FeAl2B2 (P4/mbm) by GGA-PBEsol → mean atomic volume 9.4 Å3/atom
beta-CuCNS (R3m), +1.6% uniaxial strain along [11-20] by r²SCAN → mean atomic volume 17.0 Å3/atom; vs expt.: unstrained CuCNS (Pbca): volume = 16.53 Å³/atom (diffraction)
LiNbO3-type ZnTiO3 by GGA-PBEsol → mean atomic volume 10.2 Å3/atom
CdTe (I4/mmm, #139) by LDA → mean atomic volume 29.4 Å3/atom; vs expt.: CdTe (F-43m): volume = 34.01 Å³/atom (diffraction)
α-Al4SiC4, at 1.5 GPa by r2SCAN-L → mean atomic volume 11.1 Å3/atom; vs expt.: Al4SiC4 (P63mc) at ambient pressure: volume = 11.20 Å³/atom (298 K, diffraction)
TaGe2 (Pnma, #62) by GGA-PBEsol → mean atomic volume 16.6 Å3/atom; vs expt.: TaGe2 (P6222): volume = 15.79 Å³/atom (diffraction)
Ir3Pt2Al5 (P4/mmm, #123), -1% biaxial strain in the (001) plane by OFR2 → mean atomic volume 13.7 Å3/atom
HgCd3Se2Te2 (R3m, #160), -1% biaxial strain in the (10-10) plane by HSE → mean atomic volume 31.8 Å3/atom
Ba2LiAg3Sn4 (P-4m2, #115) by MS-PBEl → mean atomic volume 26.6 Å3/atom
B7As3Sb4 (R3, #146), -2.4% biaxial strain in the (0001) plane by GGA-PBEsol → mean atomic volume 15.3 Å3/atom
CdBi2 (P-3m1, #164) by HSE → mean atomic volume 31.3 Å3/atom
Nb4Ga2BC (P-3m1) by r²SCAN → mean atomic volume 14.8 Å3/atom